Calculated properties

According to RPBE, HfTiVN3 (P3m1, No. 156) has a V/N of 10.3 Å3/atom.

According to LDA, Mg2PtLi (P63/mmc, No. 194) has a V/N of 16.9 Å3/atom.

At the rev-vdW-DF2 level, Sn2GeSi7 (R3m, No. 160) (-1.5% biaxial strain in the (0001) plane) shows a V/N of 23.1 Å3/atom.

According to GGA-PBEsol, PdNi7 (P2/m, No. 10) (+1.5% biaxial strain in the (001) plane) has a V/N of 11.2 Å3/atom.

According to GGA-PBE, fluorite-type SiO2 has a V/N of 8.1 Å3/atom. When SiO2 (P3121) is measured, the volume is 12.58 Å³/atom (diffraction).

At the PBE+D3(BJ) level, Sc4Se3Te3 (P2/m) shows a V/N of 25.8 Å3/atom.

At the rigid-ion Morse (force field) level, SnSiO4 (Pmmm, No. 47) shows a V/N of 10.2 Å3/atom.

At the r²SCAN level, CdZnTe2 (P3m1, No. 156) shows a V/N of 31.9 Å3/atom.

At the WC level, InNa3Se2 (Pmmm, No. 47) (at 2 GPa) (remark: doubtful: the k-mesh, or the interpolation on it, may be too coarse) shows a V/N of 28.6 Å3/atom.

At the GGA-PBEsol level, gamma''-FeN (remark: doubtful) shows a V/N of 9.2 Å3/atom. In the lab, it shows a volume of 9.99 Å³/atom (diffraction).

At the GGA-PBEsol level, Ti2NbMoAl12 (Pmmm, No. 47) shows a V/N of 15.4 Å3/atom.

At the GGA-PBE level, BaSrNb2O6 (P4/mmm) shows a V/N of 13.7 Å3/atom.

At the GGA-PBE level, HfTiO4 (Pc, No. 7) (+0.5% uniaxial strain along [100]) shows a V/N of 11.0 Å3/atom.

At the MACE-MPA-0+D3(BJ) (machine-learned potential) level, Ga2SeS (P-6m2, No. 187) (-2.4% uniaxial strain along [1-100]) shows a V/N of 23.3 Å3/atom.

According to GGA-PBE, AlB2-type TiB2 (P6/mmm, No. 191) has a V/N of 8.6 Å3/atom. In experiments on it, the volume is 8.59 Å³/atom (diffraction).

According to GGA-PBE, Ru3CoSi6 (P-4c2, No. 116) has a V/N of 13.6 Å3/atom.

According to GGA-PBEsol, HfZrTi2O8 (C222, No. 21) has a V/N of 12.7 Å3/atom.

According to SevenNet-0 (machine-learned potential), α-NaOH (Cmcm) has a V/N of 11.3 Å3/atom. Measurements on NaOH (P21/m) find a volume of 10.98 Å³/atom (diffraction).

At the SevenNet-0 (machine-learned potential) level, BeMg3Hg3Te7 (R3m, No. 160) shows a V/N of 33.5 Å3/atom.

At the WC level, Zr2RuN3 (P-3m1, No. 164) shows a V/N of 11.0 Å3/atom.

According to SevenNet-0 (machine-learned potential), MgScYO4 (Aem2) (at 12 GPa) has a V/N of 11.2 Å3/atom.

According to SevenNet-0 (machine-learned potential), SnGe6Pb (P3m1) has a V/N of 27.9 Å3/atom.

At the SevenNet-l3i5 (machine-learned potential) level, Sc2CoSiN4 (P-6m2, No. 187) shows a V/N of 11.3 Å3/atom.

At the PET-OMat-S (machine-learned potential) level, In5PAs4 (I-4m2, No. 119) (-1.5% uniaxial strain along [110]) shows a V/N of 28.9 Å3/atom.